Simulation summary

Within PET-MAD-S 1.6 (machine-learned potential), In5AsSb4 (R-3m) is found to have a volume of 27.0 Å³/atom.
CuSn2 (Fm-3m) was studied in r2SCAN, where its volume equals 22.1 Å³/atom.
layered LiNiO2 (R-3m) (at 8 GPa) was studied in MACE-MPA-0 (machine-learned potential), where its volume equals 8.2 Å³/atom.
beta-Lu2Si2O7 (at a pressure of 1.5 GPa) was studied in r²SCAN+D3(BJ)-ATM, where its volume equals 12.4 Å³/atom. Experiment gives Lu2Si2O7 (C2/m) at ambient pressure a volume of 12.51 Å³/atom (293 K, diffraction).
Within r2SCAN, trigonal Mg2SiS4 (P-3m1) (+1% axial strain in the [11-20] direction) is found to have a volume of 20.0 Å³/atom.
orthorhombic CoAgInBi (Pmn21) was studied in PET-OMat-S (machine-learned potential), where its volume equals 21.1 Å³/atom.
monoclinic MnBr2 (C2/m) was studied in r²SCAN+rVV10, where its volume equals 26.5 Å³/atom.
rhombohedral Pb7S3SeTe3 (R3m) ((10-10) in-plane biaxial strain of -1.5%) was studied in r2SCAN, where its volume equals 29.9 Å³/atom.
Within r2SCAN, Pd2Pt7AuAg (Cm) (+0.5% biaxial strain in the (010) plane) is found to have a volume of 15.6 Å³/atom.
Within revTPSS, hexagonal Y3Ir2AgIn3 (P-62m) (at a pressure of 4 GPa) is found to have a volume of 20.5 Å³/atom.
rhombohedral Mg3Zn5S8 (R3m) was studied in r2SCAN, where its volume equals 20.6 Å³/atom.
orthorhombic Cr2B3 (Cmcm) (+0.5% axial strain in the [010] direction) was studied in BEEF-vdW, where its volume equals 7.9 Å³/atom. Measurements on unstrained Cr2B3 (Cmcm) find a volume of 8.10 Å³/atom (diffraction).